Calculations on caesium silver indium chloride double perovskite (Fm-3m, #225) (at 1 gigapascals) with PBE (remark: without LO-TO splitting) yield a highest Γ-point phonon frequency of 269 cm-1. In experiments on Cs2AgInCl6 (Fm-3m) at ambient pressure, the highest zone-centre phonon is 298 cm⁻¹ (powder, Raman spectroscopy).
With PBEsol, we obtain for BiGaIn2O6 (R3, #146) a theoretical density of 7.968 g/cm³, a mean nearest-neighbour distance of 2.076 Å, an a of 5.515 Å, a lattice parameter c of 14.35 Å and an avg. NN distance at the Bi site (6 neighbors) of 2.369 Å.
Calculations on hexagonal close-packed rhenium with PBE (remark: without LO-TO splitting) yield a highest Γ-point phonon frequency of 112 cm-1.
Calculations on CuTi (R-3m, #166) with PBEsol yield a near-Fermi-level density of states (DOS, window half-width ≈ 0.2 eV) of 1.119 states/eV per atom.